First-principles data

Compound	Space group	Method	Result	observed
BiSbI6	R3	PBE+D3	theoretical bandgap energy 2.13 eV	-
BaCd2P2 (barium cadmium phosphide)	P-3m1	TPSS	theoretical largest Eg near the Fermi energy 0.810 eV; theoretical HOMO-LUMO energy gap ΔEHL 0.810 eV	band gap 1.46 eV (powder, photoluminescence)